DFT results

At the DFT (PBE) level, the (100) facet of tetragonal YFe2B2 (yttrium iron boride) in I4/mmm (5.4 Å slab) shows a work function φ of 4.06 eV.
According to DFT (r2SCAN), t-ZrO2(101) surface (8.8 Å slab) has an electron affinity (EA) of 2.86 eV. In experiments on ZrO2 (phase not stated), the electron affinity is 2.5 eV.
According to DFT (PBE), fcc Ti(111) surface (14.2 Å slab) has a mean nearest-neighbour (NN) spacing of 2.819 Å, a distance between the top and bottom atomic planes of the slab of 11.62 Å and a minimum nearest-neighbour distance of 2.780 Å.
According to DFT (PBEsol), the (11-20) facet of hexagonal HfC (hafnium carbide) in P63mc (9.4 Å slab) has a mean nearest-neighbour (NN) spacing of 2.148 Å, a distance between the top and bottom atomic planes of the slab of 7.653 Å and a minimum nearest-neighbour distance of 2.126 Å.
According to HSE06@PBE, a freestanding sheet of In5GaTe6 (indium gallium telluride) has an ionization potential of 5.73 eV.
At the r²SCAN+SOC level, W substituting for Ti in TiSi in Cmmm (1 in 16) (remark: doubtful: it includes the strain energy of another functional's geometry) shows a ΔE_sub of 1.45 eV.
According to DFT (PBE), S substituting for N (site 2 of 4) in alpha-Si3N4 in P31c (1 in 16) (remark: doubtful: the moment doesn't fit the electron count, so bands are partly filled on this k-mesh) has a total spin magnetic moment of the cell of 0.889 μ_B and a max. atomic spin moment m_s of 0.043 μ_B.
At the DFT (PBE) level, a neutral molybdenum vacancy (site 2 of 2) in delta3-MoN (in the molybdenum-rich limit, using a cell of 32 atoms) shows an E_form of 0.97 eV.
According to PBE+U, a neutral titanium vacancy in monoclinic MgTiO3 (magnesium titanium oxide) in C2/m (30-atom host supercell) has a total spin magnetic moment of the cell of 4.001 μ_B and a max. atomic spin moment m_s of 0.947 μ_B.
At the DFT (PBE) level, hexagonal VMoN2 (vanadium molybdenum nitride) in P63/mmc shows a DOS near E_F (about ±0.2 eV) of 0.427 states/eV per atom.
According to optB88-vdW, orthorhombic Pb3GeSSeTe2 in Pmm2 (remark: doubtful: it includes the strain energy of another functional's geometry) has a ΔE_mix vs. Pmm2 Pb4SSeTe2 and Pmm2 Ge4SSeTe2 of 5.797 meV per atom.
At the rSCAN level, a neutral cadmium antisite on the tellurium site in zinc blende CdTe (32-atom host supercell) (remark: doubtful) shows a total spin magnetic moment of the cell of 2 μ_B.
According to DFT (PBEsol), trigonal In2NAs in P3m1 has a ΔH_f of 0.12 eV/atom.
At the DFT (PBEsol) level, the (110) surface of ZrTi3N4 in P4/mmm (6.5 Å film) shows a specific surface energy of 1.39 J m-2.
At the RPBE level, a neutral zinc antisite on the mercury site (site 4 of 4) in trigonal HgZnSSe in P3m1 (48-atom host supercell) shows a calculated ε(lowest unoccupied) − ε(highest occupied) of 0.045 eV.
According to r²SCAN+rVV10, a neutral selenium antisite on the germanium site (site 2 of 2) in triclinic Ge2Sb4SeTe7 in P1 (28-atom host supercell) has an average outward breathing displacement of the defect's nearest neighbours of 0.297 Å and a largest host-atom relaxation distance of 0.330 Å.
According to DFT (PBE), monoclinic Zn4SSeTe2 in Cm (remark: without LO-TO splitting) has a highest optical phonon frequency at Γ of 274 cm-1.
According to DFT (PBEsol), monoclinic Mg3Zn2O5 (magnesium zinc oxide) in C2/m (remark: without LO-TO splitting) has a highest optical phonon frequency at Γ of 557 cm-1.
At the PBE+D3(BJ) level, a neutral indium vacancy in NaCl-type InP (in the indium-rich limit, using a cell of 32 atoms) (remark: doubtful: it includes the strain energy of another functional's geometry) shows an E_form of 2.26 eV.
At the DFT (PBEsol) level, hexagonal Zr3C2N in P6322 shows a ΔH_f of -1.12 eV/atom.
According to MS2, orthorhombic Ga2PAs(100) surface in Pmn21 (5.9 Å slab) has an ionization potential of 5.68 eV.
According to rev-vdW-DF2, a neutral chromium antisite on the molybdenum site (site 1 of 2) in hexagonal Mo3CrN4 (molybdenum chromium nitride) in P-6m2 (32-atom supercell, elemental reference states) (remark: doubtful: it includes the strain energy of another functional's geometry) has an E_form of 0.02 eV.
According to PET-OMAD-S (machine-learned potential), α-W(111) surface (4.6 Å slab) has a specific surface energy of 3.85 J m-2. In the lab, W (Im-3m) shows a mean surface energy of 2.765 J/m².
According to DFT (PBE), hcp Rh(0001) surface (6.5 Å slab) has a calculated band gap of 0.00 eV. Measurements on bulk Rh (Fm-3m) find a band gap of 0 eV (a metal, no gap).